| Compound | Space group | Case | experimental value | Functional | Calculated minimum direct band gap [eV] |
|---|---|---|---|---|---|
| ScInN2 | P4/mmm | - | - | WC | 0.873 |
| SbTaO₄ | Pmn2₁ | - | SbTaO4 (Pna21): band gap 3.7 eV (powder, diffuse reflectance) | rSCAN | 2.394 |
| ordered Cd₀.₅Zn₀.₅Te | P4̄m2 | - | - | DFT (PBEsol) | 0.826 |
| ReO3-type WO₃ | - | - | WO3 (P21/c): smallest direct gap 3.5 eV (direct optical gap, photoelectrochemical) | GW (G0W0 from PBE) | 2.229 |
| LaYGa₂S₆ | R32 | at p = 15 GPa | - | HSE06@PBE | 1.592 |
| tetragonal PbSnF₄ | - | - | PbSnF4 (fluorite, Fm-3m): band gap 3.5 eV (quenched to room temperature) | rev-vdW-DF2 | 3.433 |
| NaInBr₄ | P3m1 | under uniaxial strain of -1% in the [112̄0] direction | - | hybrid DFT (HSE06) | 0.458 |
| Te | P3₁21 | - | band gap 0.34 eV (hexagonal) | hybrid DFT (HSE06) | 0.578 |